Task: estimate the PBEsol result for SrMgSnZrO<sub>6</sub> (I-4).
Answer: formation energy from the elements -2.63 eV/atom

Task: estimate the rev-vdW-DF2 result for a sheet of FeSe (P4/nmm) (1 layer) (remark: doubtful).
Answer: formation energy from the elements -0.20 eV/atom

Task: estimate the PBE+D3(BJ) result for an isolated sheet of Ga<sub>4</sub>Te<sub>2</sub>SeS (Pm) (1-layer slab).
Answer: formation energy from the elements -0.39 eV/atom

Q: What does r2SCAN give for Cd4Se2STe (Pmm2)?
A: The formation energy from the elements is -0.70 eV/atom.

Q: What does PBE give for Ga2S3 (R-3c)?
A: The formation energy from the elements is -0.50 eV/atom.
When Ga2S3 (Cc) is measured, the formation enthalpy is -516.3 kJ/mol (298 K).

Q: What does PET-MAD-S 1.6 (machine-learned potential) give for MoW2C3 (R32)?
A: The formation energy from the elements is -0.21 eV/atom.

Task: estimate the LDA result for Hf3W3C2N4 (P321).
Answer: formation energy from the elements -0.99 eV/atom

Q: What does MACE-MPA-0 (machine-learned potential) give for SiGeO4 (P63)?
A: The formation energy from the elements is -2.36 eV/atom.

Task: estimate the LAK result for In2AlSb3 (I-4m2) (remark: doubtful: it includes the strain energy of another functional's geometry).
Answer: formation energy from the elements -0.27 eV/atom

Task: estimate the PET-OMat-S (machine-learned potential) result for ZnGeAsP (I212121).
Answer: formation energy from the elements -0.18 eV/atom

Q: What does PBE+D3(BJ) give for an isolated sheet of BiTaSe<sub>4</sub> (Cm) (1-layer slab)?
A: The formation energy from the elements is -0.30 eV/atom.

Task: estimate the SevenNet-l3i5 (machine-learned potential) result for an isolated sheet of MoReS<sub>4</sub> (C2/m) (1-layer slab) (remark: doubtful: it includes the strain energy of another functional's geometry).
Answer: formation energy from the elements -0.66 eV/atom

Task: estimate the PET-OMat-S (machine-learned potential) result for Na2LiGaAs2 (Cmce).
Answer: formation energy from the elements -0.56 eV/atom

Q: What does PBE+D3 give for an isolated sheet of In<sub>2</sub>TeSe (Cm) (1-layer slab) (remark: doubtful: it includes the strain energy of another functional's geometry)?
A: The formation energy from the elements is -0.38 eV/atom.

Q: What does SCAN give for 3R-MoSSe (R3m) (remark: doubtful: it includes the strain energy of another functional's geometry)?
A: The formation energy from the elements is -0.80 eV/atom.

Q: What does PBE give for Ga<sub>2</sub>AlNP<sub>2</sub> (Imm2)?
A: The formation energy from the elements is -0.42 eV/atom.

Q: What does PBE give for SrLaBi (I4/mmm)?
A: The formation energy from the elements is -0.77 eV/atom.

Task: estimate the r2SCAN result for CuPt-ordered In<sub>2</sub>PAs (R3m).
Answer: formation energy from the elements -0.38 eV/atom

Q: What does SevenNet-0 (machine-learned potential) give for Hf<sub>2</sub>Sn<sub>2</sub>S<sub>3</sub>Te<sub>4</sub>Se (Pm) (remark: doubtful: it includes the strain energy of another functional's geometry)?
A: The formation energy from the elements is -0.73 eV/atom.

Q: What does PBE give for Si3GeSn2 (Imm2) (remark: doubtful: it includes the strain energy of another functional's geometry)?
A: The formation energy from the elements is 0.13 eV/atom.

Task: estimate the PBE result for CsNaF<sub>2</sub> (R-3m).
Answer: formation energy from the elements -2.55 eV/atom

Task: estimate the r2SCAN+rVV10 result for Sc<sub>3</sub>Al<sub>2</sub>N<sub>5</sub> (Immm) (remark: doubtful: it includes the strain energy of another functional's geometry).
Answer: formation energy from the elements -1.84 eV/atom

Task: estimate the r2SCAN+rVV10 result for HfZrMo2S8 (Pm) (remark: doubtful: it includes the strain energy of another functional's geometry).
Answer: formation energy from the elements -1.26 eV/atom

Q: What does MACE-MPA-0 (machine-learned potential) give for Pb<sub>3</sub>SnTe<sub>4</sub> (P4/mmm)?
A: The formation energy from the elements is -0.40 eV/atom.

Task: estimate the MS2 result for Al2Ga2P3As (Amm2).
Answer: formation energy from the elements -0.56 eV/atom

Task: estimate the r2SCAN result for PdAu<sub>2</sub> (I4/mmm).
Answer: formation energy from the elements -0.09 eV/atom

Task: estimate the PBE result for Ta<sub>4</sub>AsP<sub>3</sub> (Cm).
Answer: formation energy from the elements -0.84 eV/atom

Q: What does r2SCAN+D3(BJ)-ATM give for NbW<sub>2</sub>S<sub>3</sub>Se<sub>3</sub> (Cm) (remark: doubtful: it includes the strain energy of another functional's geometry)?
A: The formation energy from the elements is -0.91 eV/atom.

Q: What does PBE+D3(BJ) give for Sb<sub>2</sub>Cl<sub>3</sub>I<sub>3</sub> (P31m)?
A: The formation energy from the elements is -0.79 eV/atom.

Task: estimate the PW91 result for KScSn<sub>2</sub>O<sub>6</sub> (Pmm2).
Answer: formation energy from the elements -2.01 eV/atom

Task: estimate the revPBE result for Y<sub>2</sub>O<sub>3</sub> (yttrium(III) oxide) (P2<sub>1</sub>/m) (remark: doubtful: it includes the strain energy of another functional's geometry).
Answer: formation energy from the elements -3.35 eV/atom
Experimentally, Y2O3 (cubic, Ia-3) has a formation enthalpy of -1905 kJ/mol (thermochemical tables).

Task: estimate the revPBE result for TaMoCN (P3m1) (remark: doubtful: it includes the strain energy of another functional's geometry).
Answer: formation energy from the elements -0.37 eV/atom